DFT (r2SCAN) run on hexagonal FeCoGe2 in P6/mmm finished: net magnetic moment μ = 0.5 μB per atom
r2SCAN+rVV10 run on BiGeNbSe6 in P-1 finished: enthalpy of formation = -0.5 eV atom⁻¹
r2SCAN+rVV10 run on BiFeInTe4 in P3m1 finished: enthalpy of formation = -0.2 eV atom⁻¹
DFT (r2SCAN) run on RbAu in P63/mmc, (10-10) surface finished: specific surface energy = 0.2 J/m^2
DFT (r2SCAN) run on cubic Mn23B6 in Fm-3m (remark: the magnetic order is undecided) finished: maximum on-site magnetic moment = 3.58 μB, J_s = 0.24 T, absolute DOS spin polarization at E_F = 35 %
r2SCAN+rVV10 run on orthorhombic Cd3SeS2 in Cmc21 finished: enthalpy of formation = -0.8 eV atom⁻¹
DFT (r2SCAN) run on tetragonal Zr4TaB2 in I4/mcm finished: enthalpy of formation = -0.2 eV atom⁻¹
r2SCAN+U run on triclinic CaLa3Mn2TiNbO12 in P1 finished: computed E_g^dir = 2.33 eV
DFT (r2SCAN) run on monoclinic SrAuGaSe3 in C2/m finished: net magnetic moment μ = 0.0 μB per atom
DFT (r2SCAN) run on TiNb2Al in R-3m finished: D_calc = 6.31 g/cm^3, E_coh = 5.48 eV atom⁻¹, total density of states (TDOS) at E_F = 0.889 per eV per atom
r2SCAN, harmonic run on hexagonal MoTcP2 in P-6m2 finished: r2SCAN wavenumber of the lowest Γ-point optical phonon (negative when imaginary) = 187 cm-1, ω_max(Γ) (r2SCAN, no LO-TO splitting) = 421 cm-1, lowest wavenumber of the cell-doubling phonons calculated with r2SCAN (negative if imaginary) = 116 cm-1, largest imaginary phonon frequency (r2SCAN, given as negative, 0 if none) = 0 cm-1, max. phonon freq. (r2SCAN) = 461 cm-1, mode-averaged phonon frequency ω_avg from the r2SCAN meta-GGA = 283 cm-1
DFT (r2SCAN) run on Ga2SiN3 in I-4m2 finished: D_calc = 5.33 g/cm^3, E_compound − E_competing phases = 422 meV/atom, E_coh = 4.56 eV atom⁻¹, total density of states (TDOS) at E_F = 0.24 per eV per atom
DFT (r2SCAN) run on trigonal MnFe2Ni9 in P-3m1 finished: D_calc = 8.78 g/cm^3, E_compound − E_competing phases = -2 meV/atom, E_coh = 4.70 eV atom⁻¹, total density of states (TDOS) at E_F = 0.47 per eV per atom
DFT (r2SCAN) run on rutile HfO2 in P42/mnm, ISPIN = 1 finished: computed energy gap = 4.5 eV [lab value: HfO2 (P21/c): band gap = 5.9 eV]
DFT (r2SCAN) run on trigonal Fe7Ir2 in P-3m1 finished: mean atomic volume = 13 Å³/atom
r2SCAN+U run on CrWO4 in Cmmm finished: D_calc = 7.76 g/cm^3, E_compound − E_competing phases = -28 meV/atom